DFT results

According to HSEsol, a 2D form of ZrPtSe4 has a theoretical band gap of 1.48 eV.

At the rSCAN level, hexagonal LaCl3 (space group P6_3/m) shows a theoretical band gap of 4.54 eV. Measurements on LaCl3 (P63/m) find a band gap of 7.0 eV.

At the RPBE level, BiPd (space group P6_3/mmc) (uniaxially strained by +2.4% along [1-100]) shows a theoretical band gap of 0.00 eV. In experiments on unstrained BiPd (orthorhombic, Cmc21), the band gap is 0 eV (a metal, no gap).

According to r2SCAN, ordered In0.5Ga0.5As (space group Aem2) (uniaxially strained by -1.5% along [001]) has a theoretical band gap of 0.39 eV. Measurements on In0.5Ga0.5As (alloy) find a band gap of 0.8 eV (polycrystal, 100 K, direct, n = 5e16 to 2.5e18 cm-3, photoconductivity).

At the LDA level, Zr2Sn3Se10 (space group C2/m) (+3% biaxial strain in the (100) plane, other dimensions held) shows a theoretical band gap of 0.00 eV.

At the HSE06@PBE level, a 2D form of ordered GaSe0.5S0.5 (+1.5% equibiaxial in-plane strain) shows a theoretical band gap of 2.84 eV.

According to r2SCAN0, Hf2TiO6 (space group Immm) has a theoretical band gap of 4.30 eV.

At the HSE06 level, TlGaSTe (space group Fmmm) shows a theoretical band gap of 0.00 eV.

At the HSE06@PBE level, BaAl2ZrO6 (space group P4/mmm) shows a theoretical band gap of 3.55 eV.

According to optB88-vdW, GeSiN2O (space group Cc) (+0.5% equibiaxial strain in (001)) has a theoretical band gap of 3.78 eV.

According to PW91, TaNbO5 (space group Pmc2_1) has a theoretical band gap of 2.58 eV.

According to HSE06, FeB2N3 (space group R32) (spin polarisation off) has a theoretical band gap of 0.00 eV.

According to HSE06@PBE, Hf3Si3N8 (space group R3) has a theoretical band gap of 4.08 eV.

At the PBEsol level, Ca3NAs (space group Pnma) (+1% equibiaxial strain in (010)) shows a theoretical band gap of 0.87 eV.

At the HSE06@PBE level, high-temperature tetragonal NbPO5 (-1% equibiaxial strain in (001)) shows a theoretical band gap of 5.40 eV.

At the PBE level, In4BP5 (space group Cm) (-2% biaxial strain in the (001) plane) shows a theoretical band gap of 0.30 eV.

At the PBEsol level, stannite Cu2HgGeS4 (space group I-42m) (+2% biaxial strain in the (001) plane) shows a theoretical band gap of 0.00 eV. In experiments on unstrained Cu2HgGeS4 (high-temperature orthorhombic, Pmn21), the band gap is 1.6 eV.

At the WC level, tausonite (SrTiO3) shows a theoretical band gap of 1.83 eV. Measurements on SrTiO3 (Pm-3m) find a band gap of 3.25 eV (cubic perovskite).

According to rSCAN, ordered HfS0.25Se1.75 (space group P3m1) has a theoretical band gap of 0.66 eV.

According to HSE06@PBE, ordered Sn0.5Ge0.5O (space group P4/nmm) (+0.75% equibiaxial strain in (001)) has a theoretical band gap of 1.83 eV.

According to PBEsol, Hf2SiN4 (space group Fd-3m) has a theoretical band gap of 0.00 eV.

At the HSE06@PBE level, Ba3ZrSn2O9 (space group P4/mmm) (+0.5% uniaxial strain along [001]) shows a theoretical band gap of 3.06 eV.

According to B3PW91, ordered Cd0.5Zn0.5Te (space group P3m1) has a theoretical band gap of 1.95 eV.

At the HSE06 level, MgAl2S2Se2 (space group R-3m) (-2.4% biaxial strain in the (0001) plane, other dimensions held) shows a theoretical band gap of 3.21 eV.